Compound & Space group & Case & Theory & Volume [Å3/atom] & lab value \\
\hline
tetragonal Sn$_{5}$PbBa$_{4}$O$_{15}$ & P4/mmm, No. 123 & - & DFT-PBE & 14.6 & - \\
ZrTiN2 & R-3m & - & DFT-PBEsol & 10.6 & - \\
HfO2 & P42/nmc & - & DFT-PBEsol & 10.8 & HfO2 (P21/c): volume = 11.53 Å³/atom (diffraction) \\
tetragonal germanium(IV) oxide & I4$_{1}$/amd, No. 141 & - & PET-OMat-S+D3(BJ) (machine-learned potential) & 10.7 & GeO2 (P42/mnm): volume = 9.22 Å³/atom (diffraction) \\
CsFeS2 & Immm & +1% uniaxial strain along [010] & DFT (r2SCAN) & 29.8 & unstrained CsFeS2 (Immm): volume = 28.79 Å³/atom (diffraction) \\
rhombohedral Rh$_{4}$SiAs & R$\bar{3}$m, No. 166 & - & DFT-PBEsol & 14.8 & - \\
TaNbW2O8 & Cmm2 & - & DFT (r2SCAN) & 11.5 & - \\
rhombohedral SnGe$_{2}$Si$_{7}$ & R3m, No. 160 & (0001)-plane biaxial strain: +0.75% & DFT-PBE & 22.7 & - \\
trigonal Zn$_{2}$CdSe$_{3}$ & P3m1, No. 156 & - & DFT (LDA) & 23.6 & - \\
kesterite-type copper zinc tin sulphide & - & (001)-plane biaxial strain: -0.8% & DFT-PBEsol & 19.4 & unstrained Cu2ZnSnS4 (I-4): volume = 20.02 Å³/atom (293 K, diffraction) \\
orthorhombic SnMo$_{3}$S$_{8}$ & Imm2, No. 44 & (010)-plane biaxial strain: +2.25% & PBE+D3(BJ) & 19.2 & - \\
B1 lead monotelluride & - & 1.5 GPa & DFT (r2SCAN) & 33.6 & PbTe (Fm-3m) at ambient pressure: volume = 29.18 Å³/atom (diffraction) \\
hexagonal WZrHfC & P$\bar{6}$m2, No. 187 & [0001] axis strained uniaxially by -1% & PET-OMat-S (machine-learned potential) & 16.4 & - \\
hexagonal SnTi$_{3}$ & - & 9 GPa & PET-OMAD-S (machine-learned potential) & 16.2 & - \\
calcite-type iron(II) carbonate & - & - & DFT-PBEsol & 9.4 & volume = 9.76 Å³/atom (diffraction) \\
B2 ZnAu & - & - & DFT-PBE & 16.1 & volume = 16.23 Å³/atom (diffraction) \\
YbSnWO6 & P4mm & - & DFT (r2SCAN) & 13.4 & - \\
tetragonal Sn$_{4}$Ag$_{4}$LaGd & P4mm, No. 99 & (110)-plane biaxial strain: -1% & SevenNet-0 (machine-learned potential) & 24.6 & - \\
trigonal NiCoTe$_{2}$ & P$\bar{3}$m1, No. 164 & - & DFT-PBE & 18.1 & - \\
tetragonal lead hafnium oxide & P4mm, No. 99 & [001] axis strained uniaxially by -0.8% & PET-OMat-S (machine-learned potential) & 14.5 & unstrained PbHfO3 (Pbam): volume = 14.10 Å³/atom (100 K, diffraction) \\
ZrCoBi & F-43m & - & PET-OMat-S (machine-learned potential) & 20.1 & - \\
rhombohedral NbTa$_{6}$C$_{7}$ & R$\bar{3}$m, No. 166 & (0001)-plane biaxial strain: -1% & PET-MAD-S 1.6 (machine-learned potential) & 11.0 & - \\
tetragonal TiZrBa$_{2}$O$_{6}$ & P4/mmm, No. 123 & [100] axis strained uniaxially by +1.2% & rigid-ion Morse (force field) & 13.9 & - \\
Rb2KInF6 & Fm-3m & - & DFT (r2SCAN) & 19.0 & volume = 18.78 Å³/atom (298 K, diffraction) \\
rhombohedral LiSbTi$_{2}$S$_{6}$ & R3, No. 146 & [0001] axis strained uniaxially by -0.75% & DFT-PBE & 20.2 & - \\
HfCl4 & P2/c & - & rev-vdW-DF2 & 26.6 & volume = 27.35 Å³/atom (diffraction) \\
monoclinic PtIrSi$_{2}$ & P2$_{1}$/m, No. 11 & - & PET-OMat-S (machine-learned potential) & 14.9 & - \\
tetragonal SnHf$_{2}$Sr$_{3}$O$_{9}$ & P4/mmm, No. 123 & - & MACE-MPA-0 (machine-learned potential) & 14.1 & - \\
cubic HfSrPb$_{2}$O$_{6}$ & Fm$\bar{3}$m, No. 225 & - & DFT-PBEsol & 16.2 & - \\
orthorhombic Hf$_{2}$LaKO$_{6}$ & Amm2, No. 38 & 8 GPa & DFT-PBEsol & 13.0 & - \\
monoclinic Mo$_{2}$W$_{2}$S$_{7}$Se & Pm, No. 6 & - & PET-OMAD-S+D3(BJ) (machine-learned potential) & 16.7 & - \\
rhombohedral ZrMg & R$\bar{3}$m, No. 166 & - & PET-OMat-S (machine-learned potential) & 22.6 & - \\